{"compound": "Cu7MgGe8O24", "space_group": "P2/m", "method": "PBEsol", "computed bandgap [eV]": 0.52}
{"compound": "Hf1 Mg4 N4", "space_group": "R-3m, rhombohedral", "method": "r2SCAN", "computed bandgap [eV]": 2.37}
{"compound": "InSb", "space_group": "Pbam", "experimental value": "InSb (ZnS type, F-43m): band gap 0.17 eV (298 K)", "method": "HSE06", "computed bandgap [eV]": 0.45}
{"compound": "Ba2Sn17", "space_group": "Fd-3m", "method": "r2SCAN", "computed bandgap [eV]": 0.00}
{"compound": "Al1 As4 Cu1 Ge2", "space_group": "I-4, tetragonal", "method": "HSE06", "computed bandgap [eV]": 0.93}
{"compound": "Al4 Li1 Pd2", "space_group": "R-3m, rhombohedral", "method": "PBEsol", "computed bandgap [eV]": 0.00}
{"compound": "MgHf2Co2CuSb3", "space_group": "P3m1", "method": "r2SCAN", "computed bandgap [eV]": 0.48}
{"compound": "Ca6Sn2NCl", "space_group": "Fm-3m", "method": "HSE06", "computed bandgap [eV]": 0.52}
{"compound": "AgPtRhO4", "space_group": "P2/m", "method": "HSE06", "computed bandgap [eV]": 2.73}
{"compound": "K1 S1 Tl1", "space_group": "Pnma, orthorhombic", "method": "G0W0 with spin-orbit coupling", "computed bandgap [eV]": 2.87}
{"compound": "delafossite CuGaO2", "space_group": "R-3m, rhombohedral", "experimental value": "band gap 2.55 eV (powder, optical absorption)", "method": "HSE06", "computed bandgap [eV]": 2.50}
{"compound": "Gd3 O12 Sr1 Ti4", "space_group": "Pm, monoclinic", "method": "r2SCAN", "computed bandgap [eV]": 0.00}
{"compound": "RbAgCdTe2", "space_group": "Cccm", "method": "HSE06+D3", "computed bandgap [eV]": 1.96}
{"compound": "Ag1 Al1 Ga1 K1 O4", "space_group": "P2_1, monoclinic", "method": "r2SCAN+rVV10", "computed bandgap [eV]": 1.93}
{"compound": "Mg4 N12 P6 Te1", "space_group": "P1, triclinic", "method": "HSE06", "computed bandgap [eV]": 4.62}
{"compound": "Be1 Cu2 S4 Si1", "space_group": "I-42m, tetragonal", "method": "HSE06", "computed bandgap [eV]": 2.71}
{"compound": "BAsO3", "space_group": "Pna21", "method": "G0W0 with spin-orbit coupling", "computed bandgap [eV]": 8.05}
{"compound": "Ag1 Au1 Ga2 Te4", "space_group": "I-4, tetragonal", "method": "r2SCAN", "computed bandgap [eV]": 0.23}
{"compound": "LiBa4Ge2ON5", "space_group": "P1", "method": "HSE06", "computed bandgap [eV]": 3.06}
{"compound": "B2 Be1 Ge1 P4", "space_group": "I-4, tetragonal", "method": "evGW0", "computed bandgap [eV]": 1.41}
{"compound": "Be5 Cd1 Se6", "space_group": "R3, rhombohedral", "method": "HSE06", "computed bandgap [eV]": 3.93}
{"compound": "As2 Ga4 K1 Ni1", "space_group": "R-3m, rhombohedral", "method": "PBEsol", "computed bandgap [eV]": 0.00}
{"compound": "Bi3InS6", "space_group": "R3m", "method": "HSE06+D3", "computed bandgap [eV]": 1.27}
{"compound": "Ag1 N3 Nb2 O3 Th1", "space_group": "R3, rhombohedral", "method": "HSE06", "computed bandgap [eV]": 2.25}
{"compound": "Cs2 Te3 Ti1", "space_group": "Cmcm, orthorhombic", "method": "HSE06", "computed bandgap [eV]": 1.16}
{"compound": "Ga1 Na1 Sb4", "space_group": "F222, orthorhombic", "method": "HSE06", "computed bandgap [eV]": 1.01}
{"compound": "Hf1 O6 Pb2 Ti1", "space_group": "P2_1/c, monoclinic", "method": "HSE06", "computed bandgap [eV]": 3.48}
{"compound": "Al1 Ge4 In3 Li4", "space_group": "P-43m, cubic", "method": "G0W0 with spin-orbit coupling", "computed bandgap [eV]": 0.62}
{"compound": "LaSiBO5 stillwellite", "space_group": "P3_1, trigonal", "method": "HSE06", "computed bandgap [eV]": 7.18}
{"compound": "KBa2VMo2O9", "space_group": "P-3m1", "method": "SCAN", "computed bandgap [eV]": 0.00}
{"compound": "B15 H2 La2 Sr1", "space_group": "I4/mmm, tetragonal", "method": "PBEsol", "computed bandgap [eV]": 0.00}
{"compound": "BaCd2Sb2", "space_group": "Pnma", "method": "G0W0 with spin-orbit coupling", "computed bandgap [eV]": 0.56}